With HSE06, we obtain for B₅P₂AsSb₂ [P1] (P1 chemical order, 56% hetero-pairs) a ΔHf of -0.03 eV atom⁻¹.

Calculations on AgCu₂Al [P4/mmm] with MACE-MPA-0 (machine-learned potential) yield a ΔHf of -0.07 eV atom⁻¹.

Calculations on CrRuFeAl [F-43m] with RPA@PBEsol (remark: doubtful: it includes the strain energy of another functional's geometry) yield a ΔHf of -0.25 eV atom⁻¹.

Calculations on Sr6AgPt [P3] with PET-OMat-S (machine-learned potential) yield a ΔHf of -0.34 eV atom⁻¹.

With PBEsol, we obtain for Ni₅Al₆ [Immm] a ΔHf of -0.63 eV atom⁻¹.

With r2SCAN, we obtain for Ac₂SeTeF₂ [P-3m1] a ΔHf of -3.30 eV atom⁻¹.

With HSE06, we obtain for InAlPSb [P3m1] (remark: doubtful: it includes the strain energy of another functional's geometry) a ΔHf of -0.24 eV atom⁻¹.

With PBEsol, we obtain for Sr₂TcO₄ [I4/mmm] a ΔHf of -2.44 eV atom⁻¹.

Calculations on CuSiP₂ [I-42d] with r2SCAN-L (remark: doubtful: it includes the strain energy of another functional's geometry) yield a ΔHf of -0.15 eV atom⁻¹.

Calculations on Pb2TaO4 [I4/mmm] with LDA (remark: doubtful: it includes the strain energy of another functional's geometry) yield a ΔHf of -2.06 eV atom⁻¹.

Calculations on Ni₃Sn₄ [P-3m1] with RPA@r2SCAN yield a ΔHf of -0.11 eV atom⁻¹. Experiment gives Ni3Sn4 (C2/m) a formation enthalpy of -168 kJ/mol, or -0.2487 eV/atom (solution calorimetry in liquid tin).

Calculations on Pd₄Au₂Ag₃ [C2/m] with PBEsol yield a ΔHf of -0.08 eV atom⁻¹.

Calculations on Mg₂CdH₆ [Fm-3m] with PBEsol yield a ΔHf of 0.31 eV atom⁻¹.

Calculations on MoNi₃ [R-3m] with r2SCAN yield a ΔHf of 0.19 eV atom⁻¹.

Calculations on HfCo₃ [Pm-3m] with PBEsol yield a ΔHf of -0.25 eV atom⁻¹.

With r2SCAN+D3(BJ), we obtain for AlSBr [P3m1] a ΔHf of -1.36 eV atom⁻¹.

With HSE06, we obtain for Mn3Pb3Se5Te [P3m1] (remark: doubtful: it includes the strain energy of another functional's geometry) a ΔHf of -0.73 eV atom⁻¹.

Calculations on FeCoSn₄ [I422] with optB86b-vdW yield a ΔHf of -0.07 eV atom⁻¹.

With r2SCAN, we obtain for BaSrMgS₂I₂ [Cmcm] a ΔHf of -2.09 eV atom⁻¹.

With LDA, we obtain for Ti2Ta2N3 [I4/mmm] (remark: doubtful: it includes the strain energy of another functional's geometry) a ΔHf of -1.67 eV atom⁻¹.

Calculations on Ru2Co5Ni [I4/mmm] with BEEF-vdW (remark: doubtful) yield a ΔHf of 0.15 eV atom⁻¹.

With MACE-MPA-0 (machine-learned potential), we obtain for MnCu₂Ga [Fm-3m] (initial space group: Fm-3m) a ΔHf of -0.05 eV atom⁻¹.

With r2SCAN, we obtain for ScRhGaAl4 [P4/mmm] a ΔHf of -0.69 eV atom⁻¹.

Calculations on PdCu₄Sn [F-43m] with SCAN (remark: doubtful: it includes the strain energy of another functional's geometry) yield a ΔHf of -0.05 eV atom⁻¹.

Calculations on ScPt₅P [P4/mmm] with HSE06 yield a ΔHf of -1.04 eV atom⁻¹.

Calculations on KIF [I4/mmm] with HSE06 yield a ΔHf of -1.85 eV atom⁻¹.

With PBEsol, we obtain for Mn₄CoGe [Cmmm] (remark: doubtful) a ΔHf of -0.08 eV atom⁻¹.

Calculations on Al₄Si₂SeS [Aem2] with r2SCAN+D3(BJ) (remark: doubtful: it includes the strain energy of another functional's geometry) yield a ΔHf of -0.37 eV atom⁻¹.

With PBEsol, we obtain for Ca₂MgAg₄Zn₃ [P-4m2] a ΔHf of -0.21 eV atom⁻¹.

Calculations on Ta3W3Ti2 [Immm] with r2SCAN+rVV10 (remark: doubtful: it includes the strain energy of another functional's geometry) yield a ΔHf of -0.03 eV atom⁻¹.

With PBEsol, we obtain for Pb2SnZnSe4 [Pm] a ΔHf of -0.37 eV atom⁻¹.

With MS-B86bl, we obtain for AgCu₃ [Pmmn] (remark: doubtful: it includes the strain energy of another functional's geometry) a ΔHf of 0.05 eV atom⁻¹.